* HgSb₂SeSCl₂ (#8), +2% biaxial strain in the (100) plane, other dimensions held: GW (G₀W₀@HSE06) calculated smallest valence-to-conduction band gap at the same k-point 2.569 eV
* Ag₃PO₄ (#62): GGA-PBEsol volume 13.7 Å³/atom [experimental value: Ag3PO4 (P-43n): volume 13.68 Å³/atom (diffraction)]
* Pb₂Mg₂S₃Se (#160): MACE-MPA-0+D3(BJ) (machine-learned potential) (remark: without LO-TO splitting) ω_max(Γ) 319 cm⁻¹
* Ca₂RuNbO₆ (#12): MS-PBEl (remark: doubtful: it includes the strain energy of another functional's geometry) formation energy from the elements -2.37 eV atom⁻¹
* Li₃Ba₂SrAsSb₂ (#38): LDA calculated smallest valence-to-conduction band gap at the same k-point 0.901 eV
* Ba₂Sr₂SnGeS₈ (#6): rVV10 (remark: doubtful: it includes the strain energy of another functional's geometry) formation energy from the elements -1.57 eV atom⁻¹
* Fe₂Co₄Si₃Ge (#25), +2% uniaxial strain along [001], other dimensions held: GGA-PBEsol calculated energy gap 0.00 eV
* Ga₃Al₅PAs₇ (#6): MACE-MPA-0 (machine-learned potential) volume 23.2 Å³/atom